Computed values

- Li4H8O4BrCl3 in Pm: PBEsol average high-frequency dielectric constant 2.835, directionally averaged long-wavelength refractive index 1.684
- K2PdF6 (potassium hexafluoropalladate(IV)) in Fm-3m: PBEsol average high-frequency dielectric constant 2.377, directionally averaged long-wavelength refractive index 1.542, birefringence Δn (ne − no) 0.000
- Al4As3P in P-43m: PBEsol (remark: doubtful) average high-frequency dielectric constant 9.196, directionally averaged long-wavelength refractive index 3.033
- CsKAgSbCl6 in F-43m: r2SCAN average high-frequency dielectric constant 4.045, directionally averaged long-wavelength refractive index 2.011, birefringence Δn (ne − no) 0.000
- K3NaTeSeO8 in P3m1: PBEsol average high-frequency dielectric constant 2.667, directionally averaged long-wavelength refractive index 1.633, birefringence Δn (ne − no) 0.021
- ZrTiO4 (zirconium titanate) in I41md: PBE average high-frequency dielectric constant 6.356, directionally averaged long-wavelength refractive index 2.521, birefringence Δn (ne − no) 0.188; vs experimental value: ZrTiO4 (Pbcn): refractive index = 2.2 (film, at 500 nm)
- zinc-blende scandium mononitride: PBEsol average high-frequency dielectric constant 6.707; vs experimental value: ScN (Fm-3m): electronic permittivity = 8.3 (film, spectroscopic ellipsometry)
- CsKAg4Cl4IBr in Pm: PBEsol average high-frequency dielectric constant 3.507, directionally averaged long-wavelength refractive index 1.873
- Cu3AgO2 in R-3m: PBE (remark: doubtful) average high-frequency dielectric constant 8.746, directionally averaged long-wavelength refractive index 2.957
- cubic strontium titanium oxide: LDA average high-frequency dielectric constant 6.287, directionally averaged long-wavelength refractive index 2.507, birefringence Δn (ne − no) 0.000; vs experimental value: electronic permittivity = 6.2 (square of refractive index), refractive index = 2.409 (single crystal, at 589 nm, Verneuil boule); SrTiO3 (phase not stated): size of the birefringence = 0.001 (single crystal, 99% 18O-substituted, ferroelectric, approximate low-temperature maximum, zero field, rotating analyzer)
- Sr2BiNbO6 in I4/m: PBEsol average high-frequency dielectric constant 5.931, directionally averaged long-wavelength refractive index 2.435, birefringence Δn (ne − no) -0.026
- ZnAl2Se4 in I-4: r2SCAN average high-frequency dielectric constant 5.639, directionally averaged long-wavelength refractive index 2.375, birefringence Δn (ne − no) 0.004
- GeSi5N8 in Pm: r2SCAN average high-frequency dielectric constant 4.117, directionally averaged long-wavelength refractive index 2.029
- CsK3Cl4 in Im-3m: LDA average high-frequency dielectric constant 2.918, directionally averaged long-wavelength refractive index 1.708, birefringence Δn (ne − no) 0.000
- Sr2GaTaO6 (strontium gallium tantalate) in I4/m: PBEsol average high-frequency dielectric constant 4.561, directionally averaged long-wavelength refractive index 2.136, birefringence Δn (ne − no) 0.015
- In2Hf2O7 in C2/m: PBEsol average high-frequency dielectric constant 3.964, directionally averaged long-wavelength refractive index 1.991
- Ba3CaF4Cl4 in I4mm: PBE average high-frequency dielectric constant 2.915, directionally averaged long-wavelength refractive index 1.707, birefringence Δn (ne − no) -0.024
- HfTiO4 (hafnium titanate) in I41/amd: LDA average high-frequency dielectric constant 5.045
- ZnTe in F-43m: r2SCAN average high-frequency dielectric constant 7.850; vs experimental value: electronic permittivity = 7.3 (zincblende)
- cubic perovskite barium titanium oxide: PBE average high-frequency dielectric constant 6.777, directionally averaged long-wavelength refractive index 2.603, birefringence Δn (ne − no) 0.000; vs experimental value: refractive index = 2.4 (cubic perovskite, single crystal, paraelectric phase); BaTiO3 (P4mm): electronic permittivity = 5.76 (approximate, square of visible refractive index 2.4); BaTiO3 (tetragonal, P4mm): size of the birefringence = 0.055 (single crystal, at 589 nm, 298 K)
- SrCaOsH6 in F-43m: PW91 average high-frequency dielectric constant 4.426, directionally averaged long-wavelength refractive index 2.104, birefringence Δn (ne − no) 0.000
- Cs2KScH6 in Fm-3m: PBE average high-frequency dielectric constant 3.210
- AlBN2 in P-4m2: PBEsol average high-frequency dielectric constant 4.859, directionally averaged long-wavelength refractive index 2.204, birefringence Δn (ne − no) 0.004
- brannerite-type CdV2O6 in C2/m: PBEsol average high-frequency dielectric constant 6.196, directionally averaged long-wavelength refractive index 2.489